Calculated properties

Formula & Space group & System & Theory & Remark & Result & measured \\
\hline
SnGeSi₂O₈ & P321, #150 & P321-ordered, unlike-pair fraction 0% & DFT (PBEsol) & - & volume 18 Å³ per atom & - \\
pyrochlore Gd₂Mo₂O₇ & - & - & DFT (PBEsol) & - & density of states within about 0.4 eV of the Fermi level 0.478 states/eV per atom; spin polarisation near the Fermi level 18.03 %; largest spin moment on one atom 6.796 μB & ordered moment 5.7 μB (pyrochlore, for Gd, saturation value, neutron diffraction) \\
Li2PbSiO4 & Pmmm & - & r2SCAN meta-GGA & doubtful: it includes the strain energy of another functional's geometry & formation energy -1.8 eV per atom & - \\
In₂GaN₂As & Imm2, #44 & - & MACE-MPA-0 (machine-learned potential) & - & lowest optical phonon at the zone centre (negative if imaginary) 86.38 cm⁻¹ & - \\
LiAu₂ & P3̄m1, #164 & - & revPBE & - & density of states within about 0.2 eV of the Fermi level 0.261 states/eV per atom; mean Fermi velocity 11.75 10⁵ m/s & - \\
Sc₂GaAlO₆ & Cm, #8 & - & MACE-MPA-0 (machine-learned potential) & - & shear modulus (Hill average) 63.93 GPa; Young's modulus (Hill average) 164.4 GPa & - \\
CuBiH4 & Cmmm & - & rev-vdW-DF2 & - & volume 11 Å³ per atom & - \\
WMoS₂Te₂ & P6̄m2, #187 & -1% (101̄0) biaxial strain & rev-vdW-DF2 & - & lattice constant c 13.07 Å; density 7.891 g/cm³; mean distance to the nearest neighbour 2.577 Å; shortest distance from W to its first shell of neighbours 2.710 Å; longest distance from W to its first shell of neighbours 2.717 Å; strain normal to the (10-10) plane 0.611 % & - \\
K₃RbF₄ & Cmmm, #65 & - & HSE06@PBE & - & theoretical smallest direct gap 7.881 eV & - \\
Y₃ScO₆ & P3m1, #156 & - & SevenNet-0 (machine-learned potential) & - & volume 13 Å³ per atom & - \\
thallous bromide & Cmcm, #63 & - & HSE06@PBE & - & theoretical smallest direct gap 2.736 eV & TlBr (Pm-3m): smallest direct gap 3.05 eV (optical) \\
WMoS4 & P-6m2 & - & rSCAN & doubtful: it includes the strain energy of another functional's geometry & formation energy -1.0 eV per atom & - \\
Ga₃P₂As & P3m1, #156 & - & PET-OMat-S (machine-learned potential) & - & formation energy -0.4 eV per atom & - \\
MoNi & P4/mmm, #123 & -0.8% (001) biaxial strain & r2SCAN meta-GGA & - & lattice constant a 2.602 Å; lattice constant c 3.802 Å; density 9.977 g/cm³; mean distance to the nearest neighbour 2.602 Å; shortest distance from Ni to its first shell of neighbours 2.602 Å; longest distance from Ni to its first shell of neighbours 2.646 Å & - \\
In3GaN3As & Amm2 & - & SevenNet-l3i5 (machine-learned potential) & - & volume 18 Å³ per atom & - \\
Fe3Co2Ni & P2/m & +1% biaxial strain in the (100) plane & DFT (PBE) & - & lattice constant a 6.215 Å; lattice constant b 2.857 Å; lattice constant c 8.143 Å; density 8.193 g/cm³; mean distance to the nearest neighbour 2.449 Å; shortest distance from Co to its first shell of neighbours 2.433 Å & - \\
Be₂SbI & P3m1, #156 & - & PBE+D3(BJ) & - & bulk modulus 28 GPa & - \\
HgZnTe₂ & P3m1, #156 & - & PET-MAD-S 1.6 (machine-learned potential) & - & formation energy -0.4 eV per atom & - \\
TiMoCo₆ & P6̄m2, #187 & - & r2SCAN meta-GGA & - & lattice constant a 5.035 Å; lattice constant c 4.056 Å; density 9.274 g/cm³; mean distance to the nearest neighbour 2.442 Å; shortest distance from Mo to its first shell of neighbours 2.519 Å; longest distance from Mo to its first shell of neighbours 2.524 Å & - \\
monoclinic aluminium niobate & C2/m, #12 & -1.2% strain applied along the [100] axis & LAK & - & energy relative to the unstrained cell 1.507 meV/atom; uniaxial stress, positive in tension -2.863 GPa & - \\
Ga₃NPAs & P3m1, #156 & - & PET-MAD-S 1.6 (machine-learned potential) & - & bulk modulus 92 GPa & - \\
Mn₂Fe₃ & Fmmm, #69 & (001) plane strained biaxially by -3.6%, remaining dimensions unchanged & MACE-MPA-0 (machine-learned potential) & - & energy relative to the unstrained cell 28.26 meV/atom; mean in-plane stress, positive in tension -13.09 GPa & - \\
AgThCuS₃ & Cmcm, #63 & - & DFT (PBEsol) & - & formation energy -1.0 eV per atom & - \\
Cr₄Pd₄Ga₂Si₅ & I4/mmm, #139 & - & DFT (PBE) & - & volume 15 Å³ per atom & - \\